First-principles data

- LuOCl [R-3m]: HSE06+D3 magnetic moment 0.0 μB per atom
- La2CoMnO6 [C2/m]: r2SCAN+U magnetic moment 0.6 μB per atom; vs experiment: La2CoMnO6 (P21/c): saturation moment per atom = 0.568 μB (powder, 5 K, vibrating-sample magnetometry at 5 T)
- SrLuAlO4 [C2/m]: r2SCAN magnetic moment 0.0 μB per atom
- CuH2F4 [P21/c]: r2SCAN magnetic moment 0.0 μB per atom
- In2TiBr6 [R-3]: r2SCAN+rVV10 magnetic moment 0.0 μB per atom
- Sc6Co16Si7 [Fm-3m]: r2SCAN magnetic moment 0.0 μB per atom
- I [I4/mmm]: r2SCAN+D3 magnetic moment 0.2 μB per atom
- V2OS2 [I4/mmm]: r2SCAN magnetic moment 0.0 μB per atom